Computed values

Formula; Symmetry; Case; Theory; Remark; Result
YAlF6; Fm-3m; -; PBE0; -; volume 15.7 Å³ per atom
cubic Rb₂KFeF₆; -; start: r²SCAN; spin-polarised G₀W₀@r2SCAN; -; margin from the conduction edge up to the lowest empty d level by G0W0 from r2SCAN 0.00 eV
KNaMg2F6; Fm-3m; -; DFT-r2SCAN; -; "density 3.06 g/cm³; energy above competing phases 29 meV/atom; cohesive energy 4.58 eV/atom"
Cu₇Al₇Cr₆Se₂₀; C2; -; r2SCAN+rVV10; -; "largest atomic moment 3.57 μB; magnetisation 0.32 T; size of the spin polarisation at Fermi level 100 %; lead of parallel spins over the best other order 22 meV per magnetic atom"
Sr3Cu2O7; I4/mmm; -; DFT-r2SCAN; -; "shear modulus 68 GPa; Young's modulus 174 GPa"
germanium arsenide; P6₃mc; -; r2SCAN+D4; -; formation energy 0.02 eV per atom
Ba₂ZnO₃; Cmcm; -; DFT-r2SCAN; -; formation energy -2.27 eV per atom
Pa5U2N12; P-1; -; DFT-PBE; -; formation energy -1.62 eV per atom
TbSI; Cmcm; -; DFT-PBE; 4f moments left out; net magnetic moment 0.00 μB per atom
B20 iron germanide; P2₁3; -; DFT-r2SCAN; -; "density 8.10 g/cm³; energy above competing phases 164 meV/atom; cohesive energy 4.16 eV/atom; states at Fermi level 0.30 per eV per atom"
NaEuO₂; I4₁/amd; -; the Hubbard-I limit (on PBEsol, with multiplets scaled to measurement); -; "charge-transfer energy from the filled bands to the 4f shell 3.18 eV; valence of the lanthanide in the Hubbard-I limit 3"
Cs₃TlF₆; Fm3̄m; -; G0W0 with spin-orbit coupling; -; calculated band gap 7.13 eV
marcasite-type ruthenium diphosphide; -; -; DFT-r2SCAN; -; formation energy -0.69 eV per atom
BaMn₃O₄; P2₁/m; -; r2SCAN+U; -; lead of parallel spins over the best other order -126 meV per magnetic atom
TlAgHgSe3; Cm; -; DFT-HSE06; -; calculated band gap 0.00 eV
indium antimonide; P4₂/mnm; -; DFT-r2SCAN; -; net magnetic moment 0.00 μB per atom